Benchmark for NaLaSe2 (R-3m)

### Lattice constant a
| source | value | notes |
|---|---|---|
| r2SCAN | 4.371 Å | calculated |
| HSE06 | 4.364 Å | calculated |
| PBEsol | 4.329 Å | calculated |
| measured | 4.348 Å | NaFeO2 type |
| measured | 4.35 Å | powder X-ray diffraction |

### Lattice constant c
| source | value | notes |
|---|---|---|
| PBEsol | 20.47 Å | calculated |
| HSE06 | 20.84 Å | calculated |
| r2SCAN | 20.74 Å | calculated |
| measured | 20.808 Å | powder X-ray diffraction |